[r2SCAN] In₄AlN₂As₃ (P1, #1), v_As[0] (site 1 of 3), 30-atom cell, chemical potentials of the pure elements: formation enthalpy = 1.00 eV
[PBEsol] ordered Hf₀.₅Ti₁.₅Cu (P4mm, #99): bulk modulus K = 135 GPa
[PBEsol] NaTl2AlF6 (Fm-3m) (remark: without LO-TO splitting): maximum zone-center phonon frequency (no LO-TO splitting) = 542 cm-1
[HSEsol] Rh₅NiIn₆ (001) (P2/m, #10), 6.8 Å thick film: calculated band gap = 0.00 eV
[r2SCAN] LaAuBi (P6₃/mmc, #194), Pd_Au, substituted fraction x = 1/12: a-axis length = 4.771 Å, cell length c = 17.38 Å, avg. dopant–NN distance (7 neighbors) = 2.984 Å, lattice volume change on a per-atom basis = -0.360 %
[rVV10] ordered Hf₀.₅Zr₀.₅SSe (P2/m, #10), Bi_Se (next to 3 Zr), substituted fraction x = 1/8 (remark: doubtful): substitutional energy = 2.50 eV
[r2SCAN] HgZn₅Te₆ (R3, #146), Zn_Te[0] (site 2 of 4), 24-atom supercell (remark: doubtful: the moment doesn't fit the electron count, so bands are partly filled on this k-mesh): cell spin magnetic moment = 0.667 Bohr magnetons, largest on-site spin moment = 0.118 Bohr magnetons
[WC] tau-MnAl (P4/mmm, #123), Nb_Al, doped with 25% niobium: average DOS within approximately ±0.4 eV of the Fermi level = 0.794 states/eV per atom, spin polarisation of the electronic states near the Fermi level = -70.39 %, cell spin magnetic moment = 5.996 Bohr magnetons, largest on-site spin moment = 1.567 Bohr magnetons
[SevenNet-l3i5 (machine-learned potential)] MgAg2TeSe4 (Imma), Cu substituting for Mg, 1 in 4: substitutional energy = 2.48 eV
[GAM] AgCu4 (I4/mmm), (110) surface, 5.6 Å film: electron work function = 4.32 eV
[PBEsol] Ga4Al4N5As3 (Cm): average DOS within approximately ±0.4 eV of the Fermi level = 0.082 states/eV per atom
[PBEsol] BaAu₂SnS₄ (I222, #23): bulk modulus K = 32 GPa
[HSE06] cubic MgO₂ (110), 3.4 Å thick film: ionisation energy = 7.06 eV
[PBEsol] Hf₃Si₂ (P4/mbm, #127), Co_Si, substituted fraction x = 1/12: average DOS within approximately ±0.4 eV of the Fermi level = 0.720 states/eV per atom
[r2SCAN] Cs₃Au₂I (P4/mmm, #123), v_I[0], 24-atom cell, chemical potentials of the pure elements: formation enthalpy = 3.61 eV
[r2SCAN] Sr₃Pd₈Au (C2/m, #12), v_Pd[0] (6-fold site), 36-atom supercell: average DOS within approximately ±0.4 eV of the Fermi level = 0.550 states/eV per atom
[HSE12s] Ta4V2Si5 (C2/c), Sb substituting for Si (next to 3 Si, 5 Ta and 2 V), 1 in 20: average DOS within approximately ±0.4 eV of the Fermi level = 0.426 states/eV per atom
[PBEsol] ordered Ga₂.₅Al₀.₅NAs₂ (P3m1, #156), v_As[0] (site 3 of 4), 48-atom cell, chemical potentials of the pure elements: formation enthalpy = 2.25 eV
[r2SCAN] TiW₇ (Im3̄m, #229), v_W[0] (next to 8 W), 32-atom supercell: average DOS within approximately ±0.4 eV of the Fermi level = 0.562 states/eV per atom
[LDA] TiCoSi (P6̄2m, #189): average DOS within approximately ±0.4 eV of the Fermi level = 0.729 states/eV per atom
[HSE06] BeH2 (I-42d), (110) surface, 11.1 Å film: electron affinity (EA) = 3.14 eV
[r2SCAN+SOC] Zr3SSe3Te2 (P3m1), As substituting for Te (site 1 of 2), 1 in 8: average DOS within approximately ±0.4 eV of the Fermi level = 0.195 states/eV per atom
[r2SCAN] WCuAl (P3₁12, #151): average DOS within approximately ±0.2 eV of the Fermi level = 0.549 states/eV per atom
[r2SCAN+rVV10] MnFeBr₄ (R3̄m, #166), Cl_Br (next to 3 Mn), substituted fraction x = 1/16: spin polarisation of the electronic states near the Fermi level = -99.94 %, cell spin magnetic moment = 36 Bohr magnetons, largest on-site spin moment = 4.595 Bohr magnetons
[MACE-MPA-0 (machine-learned potential)] In₃Ga₄P₅As₂ (R3m, #160), Zn_Ga (site 3 of 4), substituted fraction x = 1/12: substitutional energy = 0.25 eV
[PBEsol] BaNi₃Ge₂ (P6₃/mmc, #194), Ge_Ni[0] (12-fold site), 36-atom supercell: average DOS within approximately ±0.4 eV of the Fermi level = 0.621 states/eV per atom
[r2SCAN+SOC] Ti₆Ru₅Ir (001) (Immm, #71), 19.4 Å thick film: average DOS within approximately ±0.2 eV of the Fermi level = 0.476 states/eV per atom
[HSE06] Rb₂PdN₂O₄Cl₂ (Cmce, #64): calculated widest band gap in the vicinity of the Fermi level = 3.605 eV, calculated electronic gap between occupied and empty levels = 3.605 eV
[r2SCAN] AgAsO₃ (110) (C2/m, #12), 16.3 Å thick film: electron affinity (EA) = 5.31 eV
[r2SCAN+rVV10] VNi3 (P63/mmc): atomic volume = 10.8 Å3/atom [experiment: VNi3 (I4/mmm): volume = 11.31 Å³/atom (diffraction)]
[HSE06] CuGeNO (Pmc21), (010) surface, 6.7 Å film: mean distance to the closest neighbouring atom = 1.834 Å, slab thickness between the outermost nuclei = 3.721 Å, minimum interatomic distance = 1.789 Å
[PBEsol+DMFT] PdTeO₃ (P2₁/m, #11): largest paramagnetic-state d-shell local moment at long times = 0.000 Bohr magnetons, maximum instantaneous local moment of a d shell = 0.800 Bohr magnetons